{"formula": "Zn₂SrN₂(112̄0) surface", "sg": "P3̄m1", "case": "7.1 Å slab", "xc": "PBE+D3", "IP [eV]": 3.36}
{"formula": "wurtzite CdSe(101̄0) surface", "case": "11.4 Å slab", "xc": "DFT (r2SCAN)", "IP [eV]": 5.96, "measured": "CdSe (P63mc): ionisation energy = 6.6 eV (photoemission threshold)"}
{"formula": "α-CsCl(110) surface", "sg": "Pm3̄m", "case": "5.7 Å slab", "xc": "HSE06@PBE", "IP [eV]": 6.46, "measured": "CsCl (Pm-3m): ionisation energy = 7.71 eV (photoelectric threshold)"}
{"formula": "ZnPtO₂", "sg": "P4/nmm", "case": "two-dimensional crystal, number of layers: 2", "xc": "HSE06@PBE", "IP [eV]": 6.75}
{"formula": "AlAuTe₂(112̄0) surface", "sg": "P3m1", "case": "4.4 Å slab", "xc": "DFT (PBEsol)", "IP [eV]": 5.49}
{"formula": "GaInS₃(010) surface", "sg": "Cc", "case": "10.0 Å slab", "xc": "DFT (PBEsol)", "IP [eV]": 5.64}
{"formula": "cotunnite SrF₂(001) surface", "case": "3.7 Å slab", "xc": "DFT (PBEsol)", "IP [eV]": 8.58, "measured": "SrF2 (Fm-3m): ionisation energy = 10.96 eV (printed as work function, Fermi energy plus half the gap)"}
{"formula": "ordered In₀.₄Ga₀.₆P(100) surface", "sg": "Imm2", "case": "6.0 Å slab", "xc": "PBE0@PBE", "IP [eV]": 6.11}
{"formula": "wurtzite CuCl(112̄0) surface", "case": "9.3 Å slab", "xc": "PBE+D3(BJ)", "IP [eV]": 5.17}
{"formula": "GaS", "sg": "R3̄m", "case": "two-dimensional crystal, number of layers: 3", "xc": "PBEsol+D3", "IP [eV]": 5.66, "measured": "GaS (P63/mmc): ionisation energy = 6.5 eV"}
{"formula": "RbKCs₂S₆(010) surface", "sg": "Cm", "case": "11.4 Å slab", "xc": "DFT-LDA", "IP [eV]": 4.67}
{"formula": "Al4Te2SeS", "case": "sheet", "xc": "revPBE+D3", "remark": "doubtful", "IP [eV]": 4.68}
{"formula": "Pb5Se3Te2", "sg": "C2/m", "case": "(100) surface, 6.4 Å film", "xc": "DFT-LDA", "IP [eV]": 4.90}
{"formula": "ordered Ga₀.₅Al₀.₅P(112̄0) surface", "sg": "P3m1", "case": "3.8 Å slab", "xc": "HSE06@PBE", "IP [eV]": 6.38}
{"formula": "ordered Sc₀.₅Al₀.₅N(110) surface", "sg": "P4/mmm", "case": "12.8 Å slab", "xc": "DFT (r2SCAN)", "IP [eV]": 3.66}
{"formula": "ScSnSbTe₄", "case": "two-dimensional crystal", "xc": "LAK", "remark": "doubtful", "IP [eV]": 4.08}
{"formula": "3C-SiC(110) surface", "sg": "F4̄3m", "case": "7.7 Å slab, dangling bonds saturated with H", "xc": "PBE+D3(BJ)", "IP [eV]": 5.11}
{"formula": "WSSe", "sg": "P3̄m1", "case": "two-dimensional crystal, number of layers: 2", "xc": "PBE+D3(BJ)", "IP [eV]": 5.58}
{"formula": "HfTiO4", "sg": "C2/m", "case": "(100) surface, 5.1 Å film", "xc": "DFT (PBE)", "IP [eV]": 5.99}
{"formula": "Sn4GeSeTe4", "sg": "R3m", "case": "(11-20) surface, 4.3 Å film", "xc": "DFT (PBEsol)", "IP [eV]": 4.55}
{"formula": "α-cristobalite SiO2", "sg": "P41212", "case": "(001) surface, 15.8 Å film", "xc": "DFT (PBEsol)", "IP [eV]": 8.08, "measured": "SiO2 (amorphous): ionisation energy = 9.4 eV"}
{"formula": "orthorhombic perovskite RuCaO₃(100) surface", "case": "5.5 Å slab", "xc": "DFT (r2SCAN)", "IP [eV]": 4.40}
{"formula": "ordered Zr₀.₅Hf₀.₅O₂(100) surface", "sg": "I4̄m2", "case": "8.1 Å slab", "xc": "SCAN", "IP [eV]": 7.06}
{"formula": "BAlN₂(112̄0) surface", "sg": "P3m1", "case": "5.7 Å slab", "xc": "hybrid DFT (HSE06)", "IP [eV]": 5.84}